DFT results

Within GFN1-xTB (tight binding), W4S5Se3 (Pm) (Pm order with 45% unlike pairs) is found to have a volume of 17.7 Å³ per atom.

As measured, PtMn (P4/mmm) has a volume of 14.66 Å³/atom (diffraction). Within DFT (r2SCAN), PtMn (P4/mmm, No. 123) is found to have a volume of 14.8 Å³ per atom.

Within DFT (PBE), Pb3CdSeTe3 (Pmmm, No. 47) is found to have a volume of 32.7 Å³ per atom.

As measured, unstrained Ta (Im-3m) has a volume of 18.06 Å³/atom (diffraction). Within RPBE, elemental tantalum (Im-3m, No. 229) (+1% isotropic strain within the (001) plane) is found to have a volume of 18.7 Å³ per atom.

In3As2Sb (P3m1, No. 156) was studied in SevenNet-l3i5 (machine-learned potential), where its volume equals 32.0 Å³ per atom.

In experiments on unstrained Cu2HgI4 (I-42m), the volume is 32.45 Å³/atom (diffraction). Within DFT (PBE), β-Cu2HgI4 (I-42m) (+1.2% uniaxial strain along [110]) is found to have a volume of 35.2 Å³ per atom.

When NaYO2 (C2/c) is measured, the volume is 13.62 Å³/atom (diffraction). Within DFT (PBE), NaYO2 (I41/amd) is found to have a volume of 13.9 Å³ per atom.

Within DFT (PBE), Pt3S4 (Fd-3m) is found to have a volume of 18.3 Å³ per atom.

Within rVV10, MnSbS3 (R-3, No. 148) (-0.8% isotropic strain within the (0001) plane) is found to have a volume of 21.0 Å³ per atom.

When unstrained SiC (R3m) is measured, the volume is 10.35 Å³/atom (diffraction). Within PW91, 4H-carborundum (P63mc, No. 186) (under uniaxial strain of +0.8% in the [1-100] direction) is found to have a volume of 10.6 Å³ per atom.

Within MACE-MPA-0 (machine-learned potential), Ta6C2N (P312, No. 149) (-0.75% isotropic strain within the (0001) plane) is found to have a volume of 13.7 Å³ per atom.

Co2PtAl (Pmmm, No. 47) (+1.6% isotropic strain within the (100) plane) was studied in DFT (PBEsol), where its volume equals 12.5 Å³ per atom.

Sn4S7Te (R3m, No. 160) (+1% isotropic strain within the (0001) plane) was studied in SevenNet-l3i5 (machine-learned potential), where its volume equals 26.1 Å³ per atom.

InAu3O2 (Pmma, No. 51) was studied in DFT (r2SCAN), where its volume equals 19.3 Å³ per atom.

Within MACE-MPA-0 (machine-learned potential), B2AsSb (P-4m2, No. 115) is found to have a volume of 16.0 Å³ per atom.

When MgO (Fm-3m) is measured, the volume is 9.34 Å³/atom (diffraction). h-magnesium monoxide (P63/mmc, No. 194) was studied in PBE+D3(BJ), where its volume equals 11.4 Å³ per atom.